First-principles data

With r²SCAN, we obtain for Al2 Fe3 Ga1 (P4/mmm, no. 123) (remark: doubtful: it relaxed to a cell whose proportions differ from the given one's by over 8%) a formation energy of -0.09 eV/atom.
With HSE, we obtain for Al1 Ga2 N3 (Imm2, no. 44) ((001) biaxial strain, ε_∥ = +2%, ε_⊥ = 0) a calculated smallest direct gap of 3.483 eV. Experiment gives Al1 Ga2 N3 (alloy, P63mc) a band gap of 4.09 eV (film, photoluminescence peak).
With N12, we obtain for hcp Zn (P63/mmc) a density of states within about 0.4 eV of the Fermi level of 0.252 states/eV per atom, a Drude plasma energy (mean over directions) of 8.791 eV, a Drude plasma energy (in the basal plane) of 8.214 eV, a Drude plasma energy (along c) of 9.843 eV, a resistivity times mean free path, ρλ (mean over directions) of 8.654 10⁻¹⁶ Ω m² and a resistivity times mean free path, ρλ (in the basal plane) of 9.700 10⁻¹⁶ Ω m². As measured, it has a plasma energy of 10 eV.
With GGA-PBEsol, we obtain for K2 Te2 Zn1 (Ibam, no. 72) a lowest optical phonon at the zone centre (negative if imaginary) of 47.59 cm⁻¹.